Computed values

formula & symmetry & method & result & measured \\
\hline
Cr1 N2 Nb1 & P3m1, #156 & DFT-PBEsol & mass density 6.298 g/cm^3; mean nearest-neighbour (NN) spacing 1.907 Å; a 3.124 Å; c-axis lattice parameter 5.395 Å; ⟨d$_{NN}$⟩ (Cr site, 4-fold coordination) 1.865 Å & - \\
Ca1 Co2 Ge2 & I4/mmm, #139 & DFT-PBEsol & mass density 6.431 g/cm^3; mean nearest-neighbour (NN) spacing 2.459 Å; a 3.915 Å; c-axis lattice parameter 10.21 Å; ⟨d$_{NN}$⟩ (Co site, 4-fold coordination) 2.305 Å & a = 4, c = 10.33 Å \\